r2SCAN+D3(BJ) run on NbMo₃S₇Se (Pm, #6) (remark: doubtful) finished: D(E) averaged from about 0.4 eV below to about 0.4 eV above EF = 0.254 states/eV per atom
GGA-PBEsol run on intermetallic CaIr₂RhAl₄ (R3̄m, #166) finished: elastic tensor component C33 = 93.94 GPa, elastic tensor component C44 = 64.93 GPa, Hill-averaged Poisson ratio = 0.228, speed of sound (longitudinal, polycrystalline) = 4.843 km s⁻¹, polycrystalline transverse sound velocity = 2.876 km s⁻¹, Debye temperature (elastic) = 373.2 K
HSE run on Cd2HgTe3 (P-4m2) finished: calculated largest energy gap near the Fermi level = 0.901 eV, calculated electronic gap between occupied and empty levels = 0.901 eV
DD-r2SCANH run on barium yttrium tantalum oxide Ba₂YTaO₆ (I4/m, #87), Ca-for-Y substitution, substitution level 1/4 (remark: doubtful: the moment doesn't fit the electron count, so bands are partly filled on this k-mesh) finished: calculated largest energy gap near the Fermi level = 5.353 eV, calculated electronic gap between occupied and empty levels = 0.000 eV, total magnetization of the cell = 0.500 μB, maximum spin magnetic moment on a single atom = 0.053 μB; vs observed: undoped Ba2YTaO6 (Fm-3m): band gap = 4.6 eV (powder, diffuse reflectance)
r2SCAN-L run on tetragonal SrCuO₂, Bi-for-Cu substitution, substitution level 1/8 (remark: doubtful: it includes the strain energy of another functional's geometry) finished: substitution energy E_sub = 0.39 eV
r2SCAN+D3(BJ)-ATM+SOC run on PtB (I4/mmm), (100) surface, 7.6 Å film finished: surface energy = 2.35 J/m²
GGA-PBEsol run on Sr2SnTiO6 (Fm-3m) (remark: doubtful) finished: calculated band-gap energy = 3.16 eV
r²SCAN run on intermetallic MgRh₂Al (P4/mmm, #123), (110) slab, 8.5 Å slab finished: avg. NN distance rNN = 2.559 Å, geometric slab thickness excluding atomic radii = 6.710 Å, shortest interatomic distance d_min = 2.517 Å
GGA-PBEsol run on lanthanum titanium iridium silicide La₂TiIr₃Si₄ (C222, #21), Zn-for-Si substitution (site 2 of 3), substitution level 1/12 finished: D(E) averaged from about 0.4 eV below to about 0.4 eV above EF = 0.661 states/eV per atom
GGA-PBEsol run on In₅Ga₂As₃Sb₄ (Cm, #8), neutral As-site vacancy (next to 4 In), 42-atom supercell, referenced to the pure elements (remark: doubtful) finished: formation energy E_f = 1.89 eV
r2SCAN+rVV10 run on intermetallic WReSn (I4/mmm, #139) finished: mean atomic volume = 18.0 Å3/atom
r²SCAN run on vanadium aluminum carbide V₃AlC₂ (P6₃/mmc, #194), B-for-C substitution, substitution level 1/16 finished: substitution energy E_sub = 0.51 eV